Computed values

## Fe2Mo (P63/mmc, hexagonal), +0.75% (11-20) biaxial strain
GGA-PBEsol results
remark: doubtful
mean atomic volume: 11.8 Å³/atom

## Sr6ZnGa (Cmmm)
SevenNet-l3i5 (machine-learned potential) results
mean atomic volume: 43.3 Å³/atom

## ordered In0.5Al3.5NP3 (Pmm2, orthorhombic), -2.4% [010] uniaxial strain
GGA-PBEsol results
mean atomic volume: 17.8 Å³/atom

## PtAgCuAl (Pmmm, orthorhombic), +1.6% (001) biaxial strain
PET-MAD-S 1.6 (machine-learned potential) results
mean atomic volume: 14.6 Å³/atom

## Mn16GaGe (C2/m)
HSEsol results
mean atomic volume: 10.4 Å³/atom

## C4H6N4O3Se2 (P-1, triclinic), -1.6% (100) biaxial strain
r2SCAN+D3(BJ) results
mean atomic volume: 10.9 Å³/atom

## SnPt2Se6 (C2/m, monoclinic), -0.5% [010] uniaxial strain
rev-vdW-DF2 results
mean atomic volume: 23.5 Å³/atom

## CaTiAs2O8 (C2/m, monoclinic)
MACE-MPA-0 (machine-learned potential) results
mean atomic volume: 13.8 Å³/atom

## La2C2As4ClF (Pm, monoclinic)
N12 results
mean atomic volume: 24.6 Å³/atom

## Ta5Mo (Cmmm, orthorhombic), at p = 12 GPa
MACE-MPA-0 (machine-learned potential) results
mean atomic volume: 17.0 Å³/atom

## PdCo2NiGe4 (Pm, monoclinic)
MACE-MPA-0 (machine-learned potential) results
mean atomic volume: 14.1 Å³/atom

## Pd2CuSn (P4/mmm, tetragonal)
r²SCAN results
mean atomic volume: 15.3 Å³/atom

## HfSn3S7Se (R3m)
HSE results
mean atomic volume: 23.9 Å³/atom

## Y4SnPTe2 (Imma)
GGA-PBEsol results
mean atomic volume: 26.9 Å³/atom

## ordered ZrS1.5Se0.5 (Fmm2, orthorhombic), at p = 8 GPa
HSE06+D3(BJ) results
mean atomic volume: 16.8 Å³/atom

## Cu3AsS4 (P-43m, cubic), -1% (111) biaxial strain
PET-MAD-S 1.6 (machine-learned potential) results
mean atomic volume: 18.0 Å³/atom
experiment: unstrained Cu3AsS4 (Pmn21): volume = 18.27 Å³/atom (diffraction)